## tetragonal MgZnSe₂ [No. 115]
GGA-PBE results
lowest q = 0 optical phonon frequency ν_opt (minus sign if imaginary): 72.27 cm-1

## GaIn2Sb3 [Cc]
SevenNet-l3i5+D3(BJ) (machine-learned potential) results
remark: without LO-TO splitting
highest phonon wavenumber at q = 0 (without LO–TO splitting): 198 cm-1

## VSSe, two-dimensional structure, -1% biaxial strain in its plane
HSE06 hybrid DFT results
calculated E_g: 1.1 eV

## tetragonal Cu₂Zn [No. 139], on the lattice of Ag2Zn
r2SCAN meta-GGA results
density of electronic states g(E) within roughly 0.2 eV on either side of the Fermi level: 0.318 states/eV per atom
Fermi-surface average of v_F: 10.68 10⁵ m/s

## rhombohedral Hg₂Zn₅STe₆ [No. 160]
Stillinger-Weber (force field) results
V/N: 28 Å3/atom

## monoclinic Zn₄S₃Te [No. 8], -2% biaxial strain in the (001) plane
GGA-PBEsol results
strain energy per atom: 6.443 meV atom⁻¹
average in-plane stress (σ_xx + σ_yy)/2 (tensile > 0): -2.338 GPa

## Ge3Si2C7 [Cm]
PET-MAD-S 1.6 (machine-learned potential) results
lowest q = 0 optical phonon frequency ν_opt (minus sign if imaginary): -45.24 cm-1

## HAuO2 [Pmn21]
GGA-PBE results
lowest q = 0 optical phonon frequency ν_opt (minus sign if imaginary): 14.76 cm-1

## monoclinic Pt₅NiGe₂Si₂ [No. 8], -1% biaxial strain in the (001) plane
DFT-LDA results
V/N: 14 Å3/atom

## orthorhombic B₂NP [No. 35], at 1 GPa
r2SCAN+D3(BJ) results
calculated lowest direct bandgap: 1.126 eV

## monoclinic Sc₂AlIn₃N₆ [No. 10]
rSCAN results
remark: doubtful: it includes the strain energy of another functional's geometry
ΔH_f: -0.8 eV atom⁻¹

## cubic Li₂Se [No. 225]
PW91 results
ΔH_f: -1.3 eV atom⁻¹
experimental value: formation enthalpy -434.1 kJ/mol (298.15 K)

## cubic Mo₃Ag [No. 223]
optB88-vdW results
density of states at the Fermi level: 0.646 states/eV per atom

## rhombohedral Ta₃Nb₃Pb₂ [No. 155], +2.4% biaxial strain in the (0001) plane
r2SCAN+rVV10 results
density of electronic states g(E) within roughly 0.2 eV on either side of the Fermi level: 0.865 states/eV per atom

## hP12-WB₂, -0.8% biaxial strain in the (10-10) plane
rev-vdW-DF2 results
density of electronic states g(E) within roughly 0.4 eV on either side of the Fermi level: 0.267 states/eV per atom

## PbHfO3 [Amm2], +2.4% biaxial strain in the (100) plane, other dimensions held
optB86b-vdW results
calculated lowest direct bandgap: 2.970 eV
experimental value: unstrained PbHfO3 (perovskite, Pbam): band gap 3.4 eV (optical measurement)

## InAlPSb [P3m1]
PET-MAD-S 1.6 (machine-learned potential) results
remark: without LO-TO splitting
highest phonon wavenumber at q = 0 (without LO–TO splitting): 401 cm-1

## HgSbSe2 [R-3m]
SevenNet-0 (machine-learned potential) results
B_0: 50 GPa

## tetragonal HfZr₃Si₄O₄ [No. 107]
GGA-PBEsol results
ΔH_f: -1.9 eV atom⁻¹

## tetragonal VWCr₂N₂ [No. 99], on the lattice of NbWCr2N2
DFT-LDA results
remark: doubtful
calculated E_g: 0.0 eV

## rhombohedral Mn₄SiGe₃ [No. 146], +1.5% biaxial strain in the (11-20) plane
GGA-PBE results
net magnetic moment μ: 1.0 μB per atom

## Ge3Sn3N8 [R-3m]
GGA-PBEsol results
cell parameter a: 6.121 Å
c lattice constant: 14.97 Å
mass per unit volume: 7.037 g/cm^3
average nearest-neighbour interatomic distance: 1.976 Å
min. N–1NN distance: 1.877 Å
maximum first-shell bond length around nitrogen: 2.161 Å

## Gd2TiN3 [Immm], +1% biaxial strain in the (100) plane
SevenNet-0 (machine-learned potential) results
strain energy per atom: 2.611 meV atom⁻¹
average in-plane stress (σ_xx + σ_yy)/2 (tensile > 0): 3.091 GPa

## tetragonal SrNi₂Ge₂ [No. 139], +3% uniaxial strain along [001]
GGA-PBE results
V/N: 18 Å3/atom